compound & symmetry & system & method & remark & result & expt. \\
\hline
PtCoTi2Zr2 & #12 & - & PET-OMat-S (machine-learned potential) & - & volume 17.2 Å³ per atom & - \\
SnSi4C & #156 & ε_biax = -0.8% in the (0001) plane & LDA & - & density of states within about 0.2 eV of the Fermi level 0.215 states/eV per atom & - \\
Ta2AlLaSe8 & #5 & - & PBEsol & - & calculated smallest direct gap 0.487 eV & - \\
Sn2V2S7Se & #8 & without spin polarization & PBE & - & density of states within about 0.4 eV of the Fermi level 0.535 states/eV per atom; energy relative to the ferromagnetic start 34.49 meV per V atom & - \\
Sn2GeMgO4 & - & nanosheet & MACE-MPA-0 (machine-learned potential) & without LO-TO splitting & highest zone-center phonon 554 cm⁻¹ & - \\
Co6HfSi2Ge4 & #187 & - & MACE-MPA-0 (machine-learned potential) & - & formation energy -0.40 eV per atom & - \\
AlLuLa2O6 & #12 & under uniaxial strain of -1.6% in the [001] direction & r2SCAN & - & longest distance from O to its first shell of neighbours 2.354 Å; mean transverse strain 0.548 % & - \\
V3Ti4N7 & #12 & under uniaxial strain of +2% in the [100] direction & WC & - & density of states within about 0.4 eV of the Fermi level 0.506 states/eV per atom & - \\
alpha-MnTe & #194 & - & r2SCAN & - & largest spin moment on one atom 4.378 μB & ordered moment = 5 μB (NiAs type, for Mn) \\
Al3AuCo & #156 & under uniaxial strain of -1% in the [0001] direction & EAM (force field) & - & energy relative to the unstrained cell 0.478 meV/atom; uniaxial stress, positive in tension -0.921 GPa & - \\
In5PAs2Sb2 & #8 & - & PBE & - & volume 31.5 Å³ per atom & - \\
Cd3In & R-3m & - & PBE & doubtful & lattice constant a 3.382 Å; lattice constant c 28.86 Å; mean distance to the nearest neighbour 3.072 Å & - \\
Ti2CaBaO6 & #123 & - & PBEsol & - & calculated band gap 1.82 eV & - \\
L10 FeNi & - & under uniaxial strain of +1% in the [001] direction & r2SCAN & - & density of states within about 0.2 eV of the Fermi level 0.607 states/eV per atom; mean Fermi velocity 5.016 10⁵ m/s; spin polarisation near the Fermi level -52.02 %; largest spin moment on one atom 2.906 μB; energy relative to the unstrained cell 0.389 meV/atom; uniaxial stress, positive in tension 1.671 GPa & unstrained FeNi (alloy, Fm-3m): ordered moment = 2.6 μB (for Fe, neutron diffuse scattering) \\
InBNP & #156 & - & PBE+D3 & - & bulk modulus 130 GPa & - \\
C15 Ni2Hf & #227 & - & PET-OMat-S (machine-learned potential) & - & longitudinal speed of sound in a polycrystal 4.725 km/s; transverse speed of sound in a polycrystal 2.418 km/s; elastic Debye temperature 337.0 K & - \\